Computed values

When LaZnNb2O7Cl in P4/mmm is calculated with HSE, the computed band gap is 3.00 eV.
When Nb3Au in Pm-3n (-3.6% biaxial strain in the (001) plane, other dimensions held) is calculated with AM05, the computed band gap is 0.00 eV. In experiments on unstrained Nb3Au (A15, Pm-3n), the band gap is 0 eV (a metal, no gap).
We ran HSE on Cd5OSe4 in I-4m2 (on the lattice of Cd5OS4) and found that its computed band gap is 1.43 eV.
We ran r2SCANh on Sb₄Ta₂O₁₁ in P1̄ and found that its computed band gap is 3.69 eV.
When C16F8I2 in P21/c is calculated with DD-r2SCANH, the computed band gap is 4.00 eV.
When CdTiO3 in Pnma is calculated with B3PW91, the computed band gap is 3.97 eV. Experiment gives it a band gap of 2.8 eV (powder, diffuse reflectance).
We ran evGW@r2SCAN on CsHgAlCl₆ in P312 and found that its computed band gap is 6.18 eV.
We ran GGA-PBEsol on spinel copper thiochromite (starting from the I41/amd structure) and found that its computed band gap is 0.00 eV. Measurements on it find a band gap of 0 eV (spinel, metallic, no gap).
We ran HISS on body-centered cubic vanadium metal (under uniaxial strain of +2.25% in the [111] direction) and found that its computed band gap is 0.00 eV. When unstrained V (Im-3m) is measured, the band gap is 0 eV (a metal, no gap).
We ran r2SCAN+D3(BJ) on C₃H₁₂TlN in R3m (at 3 GPa) and found that its computed band gap is 4.59 eV.
We ran GGA-PBEsol on InFeB₂O₆ in R3̄ (magnetic configuration: parallel) (remark: doubtful) and found that its computed band gap is 0.67 eV.
When KTlO in C2/m (under uniaxial strain of -0.8% in the [100] direction) is calculated with evGW@r2SCAN, the computed band gap is 2.54 eV.
When MnBiAsO₅ in P1̄ is calculated with HSE, the computed band gap is 3.78 eV.
When TiSn₂Te₆ in R3̄ is calculated with OFR2, the computed band gap is 0.00 eV.
When CrRh₂Te₄ in C2/m (-3% biaxial strain parallel to (100)) is calculated with HSE, the computed band gap is 0.00 eV.
When Y₃Al₃Ta₂O₁₄ in C2 is calculated with HSE, the computed band gap is 5.04 eV.
We ran PBEsol+U on YB₂C in Pmma and found that its computed band gap is 0.00 eV.
We ran HSE on MgSn5Se6 in C2/m and found that its computed band gap is 0.50 eV.
We ran WC on PuCo2Si2 in Fmmm and found that its computed band gap is 0.00 eV.
When HfSnMo₂O₁₀ in P1̄ is calculated with DD-RSH-CAM, the computed band gap is 5.87 eV.
When ordered NbCoSi₀.₅Ge₀.₅ in P4̄m2 (under uniaxial strain of +1.2% in the [001] direction) is calculated with DD-r2SCANH, the computed band gap is 1.39 eV.
We ran B3PW91 on ilmenite magnesium metatitanate (under uniaxial strain of -3% in the [0001] direction) and found that its computed band gap is 5.58 eV. Experiment gives unstrained MgTiO3 (geikielite, R-3) a band gap of 3.7 eV.
When K2CdSiS4 in I-42m (on the lattice of Ag2CdSiS4) is calculated with HSE, the computed band gap is 2.97 eV.
When scrutinyite-type stannic oxide (under uniaxial strain of -1.2% in the [001] direction) is calculated with HSE, the computed band gap is 3.25 eV. Experimentally, SnO2 (Pbcn) has a band gap of 3.74 eV (film, optical transmission).